Computed values

scheelite-type HfGeO4 | PBE+D3 | elastic stiffness c33: 317 GPa | elastic stiffness c44: 74.5 GPa | elastic stiffness c66: 97.7 GPa
Li2B4O7 [I41cd, no. 110] | SCAN | atomic volume: 8.9 Å^3/atom; vs lab value: volume = 8.89 Å³/atom (diffraction)
weissbergite (TlSbS2) [P-1, no. 2] | HSEsol | unit-cell edge length a: 6.131 Å | lattice parameter b: 6.329 Å | cell length c: 11.668 Å | lattice angle α: 101.75 ° | unit cell parameter beta: 97.33 ° | γ: 104.59 °; vs lab value: a = 6.123, b = 6.293, c = 11.838 Å (on the paper's own axes)
La2Zr2O7 pyrochlore | optB86b-vdW | ΔEf: -3.70 eV atom⁻¹; vs lab value: formation enthalpy = -4102 kJ/mol (powder, 298 K, high-temperature oxide melt drop solution calorimetry)